DFT results

trigonal Nb2C (P-3m1), zirconium-on-niobium substitution, 1 out of 18 by DFT-PBEsol -> density of states within about 0.4 eV of the Fermi level 0.539 states/eV per atom
hexagonal RbAuTe (P63/mmc), (11-20) surface plane, 9.4 Å thick layer by DFT (r2SCAN) -> electron affinity 2.28 eV
cubic MgSc2In (Fm-3m) by SG4 -> density of states within about 0.4 eV of the Fermi level 0.797 states/eV per atom
tetragonal MgZr2Mo (P4/mmm), neutral vacant magnesium site, simulation box of 32 atoms by DFT (r2SCAN) -> density of states within about 0.4 eV of the Fermi level 0.887 states/eV per atom
NaLiPb2S3 (Cm) by PET-MAD-S 1.6 (machine-learned potential) (remark: doubtful: the cell and its end members may not have kept one structure) -> energy of mixing from Na2Pb2S3 and Li2Pb2S3 in the C2/m structure 17.34 meV/atom
hexagonal Co4NiCu (P-6), zinc-on-copper substitution, 1 out of 6 by DFT (r2SCAN) (remark: doubtful: it includes the strain energy of another functional's geometry) -> substitution energy -0.22 eV
rhombohedral Y4PtZn2Al (R-3m), (11-20) surface plane, 5.0 Å thick layer by hybrid DFT (HSE06) -> work function 3.18 eV
orthorhombic IrPtSi4 (Fddd) by BEEF-vdW -> density of states within about 0.4 eV of the Fermi level 0.211 states/eV per atom
U2N2Te (P-3m1), neutral N vacancy, 30-atom cell by BEEF-vdW -> density of states within about 0.4 eV of the Fermi level 1.649 states/eV per atom, spin polarisation near the Fermi level 87.24 %, net spin moment of the cell 26.7 μB, largest spin moment on one atom 2.336 μB
M-type GdTaO4, gold-on-tantalum substitution, 1 out of 4 by HISS (remark: doubtful) -> theoretical widest gap near the Fermi level 3.603 eV
rhombohedral Ni2CuSn4 (R-3m), (10-11) surface plane, 7.1 Å thick layer by DFT-PBEsol -> surface energy 0.95 J/m2
tetragonal La2Pd3InSn4 (P-4m2), neutral vacant tin site (site 3 of 3), simulation box of 30 atoms by DFT (r2SCAN) -> mean outward shift of the defect site's first shell of neighbours -0.333 Å, largest shift of a host atom 0.872 Å
orthorhombic IrRh3 (Pmmm), (110) surface plane, 8.8 Å thick layer by DFT (LDA) -> work function 5.53 eV
Ba2TiMnSe6 (P-3m1), (10-10) surface, 18.0 Å film by DFT (r2SCAN) (remark: not the ground state; doubtful: it includes the strain energy of another functional's geometry) -> surface energy 0.25 J/m2
TiO2-II (Pbcn) by r²SCAN+D3(BJ)-ATM -> theoretical widest gap near the Fermi level 3.064 eV, theoretical gap between filled and empty levels 3.064 eV; vs experimental value: TiO2 (Pbcn): band gap 3.18 eV (powder, nanostructure, valence-loss EELS and UV-VIS diffuse reflectance)
cubic MgNbCo2 (Fm-3m), (110) surface plane, 8.4 Å thick layer by r²SCAN+rVV10 -> surface energy 2.37 J/m2
BaZnAl2 (R-3m), (11-20) surface, 4.3 Å film by hybrid DFT (HSE06) -> work function 3.38 eV
tetragonal Mg4YPt2 (P42/mnm), (001) surface plane, 11.1 Å thick layer by PET-OMAD-S (machine-learned potential) -> surface energy 1.05 J/m2
tetragonal SrMoNiP2 (I-4m2) by HSEsol -> density of states within about 0.4 eV of the Fermi level 0.355 states/eV per atom
tetragonal AgCuAl2Se4 (I-42m), (100) surface plane, 8.4 Å thick layer by DFT-PBEsol -> theoretical smallest direct gap 0.618 eV
Sc2FeZnB (C2/m) by DFT (r2SCAN) -> volume 16.4 Å³/atom
tetragonal MgLa2MnC (P4/mmm), germanium-on-carbon substitution, 1 out of 6 by hybrid DFT (HSE06) (remark: doubtful: it includes the strain energy of another functional's geometry) -> substitution energy -0.41 eV
β-SeO2, iron-on-selenium substitution (site 1 of 2), with 6.25% iron by DFT (LDA) (remark: doubtful) -> theoretical widest gap near the Fermi level 0.582 eV
orthorhombic Ti2Cr2GaS8 (Imm2), neutral gallium on the chromium site, simulation box of 26 atoms by HSEsol -> net spin moment of the cell 11 μB, largest spin moment on one atom 2.912 μB